With AM05, we obtain for Ga substituting for Zn in Sr2ZnO3 (space group C2/c) (1 in 4) (remark: doubtful: it includes the strain energy of another functional's geometry) a substitution energy E_sub of 0.56 eV.
With r2SCAN, we obtain for Ag4 Pd5 Pt1 (space group P4/mmm, #123) an atomic volume of 15.8 Å3/atom.
Calculations on the (010) surface of alpha-HGaO2 (space group Pnma) (7.4 Å film) with rev-vdW-DF2 yield an electron affinity of 4.28 eV.
With r2SCAN, we obtain for O9 Rh1 Sr3 Ti2 (space group P3̄m1, #164) an electronic DOS in a window of about ±0.4 eV centered on the Fermi energy of 0.220 states/eV per atom, a spin polarisation near the Fermi level of -65.66 % and a maximum local spin moment of 0.532 Bohr magnetons.
Calculations on the O4 Sn1 V1(110) surface (space group I4₁md, #109) (film thickness 6.9 Å) with HSE06 (remark: doubtful) yield a calculated band-gap energy of 0.94 eV.
With PBEsol, we obtain for the Cl6 La1 Na3(112̄0) surface (space group R3̄, #148) (film thickness 3.5 Å) a surface energy of 0.19 J/m2.
Calculations on the Fe3 Ga1 Ni4(100) surface (space group I4/mmm, #139) (film thickness 5.3 Å) with r2SCAN yield a workfunction of 4.61 eV.
With optB88-vdW, we obtain for a Fe_{Sc}× center (site 2 of 5) in Al3 Fe1 Sc12 (space group P4/mmm, #123) (32-atom simulation cell) an electronic DOS in a window of about ±0.4 eV centered on the Fermi energy of 1.361 states/eV per atom, a spin polarisation near the Fermi level of -7.39 % and a maximum local spin moment of 2.562 Bohr magnetons.
With r2SCAN, we obtain for a Si_{Al} center in Al2 Sc9 Zr1 (space group P4/mmm, #123) (1/4 substitution) a substitution energy E_sub of -0.29 eV.
Calculations on the Rh8 V1(100) surface (space group I4/mmm, #139) (film thickness 8.0 Å) with r2SCAN+SOC yield an electronic DOS in a window of about ±0.2 eV centered on the Fermi energy of 1.139 states/eV per atom.
Experimentally, undoped GaSe (P63/mmc) has a band gap of 2.0 eV. With DD-r2SCANH, we obtain for a Pt_{Se} center in 2H beta-GaSe (1/16 substitution) a calculated largest energy gap near the Fermi level of 1.601 eV and a calculated occupied-unoccupied gap of 1.601 eV.
With r2SCAN, we obtain for a V_{C}× center (site 6 of 7) in C7 Si5 (space group Pm, #6) (24-atom simulation cell) a mean radial displacement of the defect's first coordination shell (positive outward) of 0.191 angstrom and a maximum host-atom displacement Δr_max of 0.640 angstrom.